Calculated properties

PBE predicts that Sn2Si4CGe5 [P3m1] has a density of states within about 0.4 eV of the Fermi level of 0.139 states/eV per atom.
r2SCAN predicts that Fe5Co6Pt2Ni [P4mm] has a density of states within about 0.4 eV of the Fermi level of 0.506 states/eV per atom, a spin polarisation near the Fermi level of -48.74 % and a largest spin moment on one atom of 3.003 μB.
r2SCAN predicts that GeSi5C5Sn [Pm] (+1% biaxial strain in the (001) plane) has a density of states within about 0.4 eV of the Fermi level of 0.096 states/eV per atom.
PBEsol gives BaMn2As2 [I4/mmm] (spins ferromagnetic) a density of states within about 0.4 eV of the Fermi level of 0.698 states/eV per atom, a spin polarisation near the Fermi level of -19.91 % and a largest spin moment on one atom of 1.815 μB. Experiment gives BaMn2As2 (ThCr2Si2 type, I4/mmm) an ordered moment of 3.9 μB (for Mn).
PBEsol predicts that MnFeNi$_{2}$P$_{2}$ [Pmn2$_{1}$, #31] ((001) in-plane biaxial strain of -1%) has a density of states within about 0.4 eV of the Fermi level of 0.674 states/eV per atom, a spin polarisation near the Fermi level of -46.59 %, a largest spin moment on one atom of 1.760 μB, an energy relative to the unstrained cell of 2.346 meV/atom and a mean in-plane stress, positive in tension of -3.413 GPa.
vdW-DF-cx gives In3Al3N4P2 [P3m1] a density of states within about 0.4 eV of the Fermi level of 0.084 states/eV per atom.
PBE predicts that Na$_{2}$NiCl$_{4}$ [I4$_{1}$/amd, #141] (spin-unpolarized) (remark: doubtful) has a density of states within about 0.4 eV of the Fermi level of 0.934 states/eV per atom.
PBE+D3(BJ) predicts that FeNbAs$_{2}$Cl$_{2}$ [P$\bar{6}$m2, #187] (moments aligned ferromagnetically) has a density of states within about 0.4 eV of the Fermi level of 0.541 states/eV per atom, a spin polarisation near the Fermi level of 8.33 % and a largest spin moment on one atom of 0.316 μB.